{"formula": "Cd5 S1 Se3 Te1", "sg": "No. 160", "xc": "PET-MAD-S 1.6 (machine-learned potential)", "wavenumber of the lowest-lying optical phonon at the Brillouin zone centre (negative if imaginary) [1/cm]": 23.76}
{"formula": "O6 Se2 Sn1", "sg": "No. 14", "case": "(100) in-plane biaxial strain of +1.2%", "xc": "HSE06", "calculated band gap [eV]": 4.90}
{"formula": "RbTlPdF3Br", "sg": "Pm", "xc": "GW (G₀W₀@HSE06)", "calculated band gap [eV]": 4.84}
{"formula": "As1 Ga3 Sb2", "sg": "No. 115", "xc": "r2SCANh", "calculated smallest direct gap [eV]": 0.771}
{"formula": "chalcopyrite ZnSiN2", "case": "(110) in-plane biaxial strain of +2%", "xc": "r2SCAN", "length of lattice vector a [Å]": 4.460, "length of lattice vector c [Å]": 8.465, "ρ_calc [g/cm3]": 4.794, "nearest-neighbor distance averaged over all atoms [Å]": 1.827, "minimum first-shell distance around Si [Å]": 1.756, "maximum first-shell bond length around silicon [Å]": 1.765}
{"formula": "full-Heusler MnCo2Si", "case": "(001) in-plane biaxial strain of -0.5%", "xc": "r2SCAN", "atomic volume [Å^3/atom]": 10.8, "measured": "unstrained MnCo2Si (Fm-3m): volume = 11.09 Å³/atom (diffraction)"}
{"formula": "K2Li2TiSe4", "sg": "C222", "case": "+2.25% shear strain between [100] and [001]", "xc": "r2SCAN+D3(BJ)-ATM", "strain-induced change in total energy [meV atom⁻¹]": 0.547, "shear stress τ [GPa]": 0.296}
{"formula": "C1 N1 Ta2 Ti2", "sg": "No. 156", "xc": "r2SCAN", "DOS within ~0.2 eV of E_F [states/eV per atom]": 0.603, "ħω_p (directional average) [eV]": 3.089, "intraband plasma frequency ω_p (E ∥ ab) [eV]": 2.875, "c-axis Drude plasma frequency [eV]": 3.478, "ρ × λ (directional average) [10⁻¹⁶ Ω m²]": 13.94, "basal-plane ρλ [10⁻¹⁶ Ω m²]": 15.70}
{"formula": "Ca1 O8 Sc4 Sr1", "sg": "No. 216", "xc": "PBEsol", "remark": "without LO-TO splitting", "maximum zone-center phonon frequency (no LO-TO splitting) [1/cm]": 636}
{"formula": "CuAu-ordered GaAlN2", "xc": "PBEsol", "formation energy from the elements [eV/atom]": -1.06}
{"formula": "Mn1 Mo1 Nb1 Ta1", "sg": "No. 44", "xc": "HSE06", "calculated band gap [eV]": 0.00}
{"formula": "Al2 As1 In1 P2", "sg": "No. 156", "xc": "PET-MAD-S 1.6 (machine-learned potential)", "single-crystal elastic constant C44 [GPa]": 33.22, "Poisson's ratio (Hill)": 0.270, "empirical Vickers hardness estimate [GPa]": 5.725, "polycrystalline longitudinal sound velocity [km s⁻¹]": 5.720, "S-wave velocity of the polycrystalline material [km s⁻¹]": 3.211, "elastic Debye temperature θ_D [K]": 374.1}
{"formula": "Cu2 Ga1 Pt1", "sg": "No. 123", "xc": "HSE06", "DOS within ~0.2 eV of E_F [states/eV per atom]": 0.296, "mean magnitude of the group velocity on the Fermi surface [10⁵ m/s]": 8.785, "isotropic shear modulus μ (Hill approximation) [GPa]": 49.72, "polycrystalline Young's modulus (Hill) [GPa]": 135.4, "single-crystal elastic constant C11 [GPa]": 210.3, "single-crystal elastic constant C12 [GPa]": 163.3}
{"formula": "LaPdNi4", "sg": "Cmmm", "xc": "MACE-MPA-0 (machine-learned potential)", "formation energy from the elements [eV/atom]": -0.36}
{"formula": "Br1 Cs2 I1 K2 O1", "sg": "No. 107", "case": "lattice parameters set to Cs2Rb2OIBr values", "xc": "r2SCAN", "calculated band gap [eV]": 1.72}
{"formula": "B2 P1 Sb1", "sg": "No. 160", "case": "(0001) in-plane biaxial strain of +1.5%", "xc": "PBEsol", "wavenumber of the lowest-lying optical phonon at the Brillouin zone centre (negative if imaginary) [1/cm]": 145.9, "average κ_L at 300 K [W/m-K]": 121.0, "κ_ph(300 K) perpendicular to the c axis [W/m-K]": 129.9, "κ_L along the c axis at 300 K [W/m-K]": 103.2, "lattice thermal conductivity (κ_xx + κ_yy + κ_zz)/3 at 300 K with one isotope per element [W/m-K]": 142.0}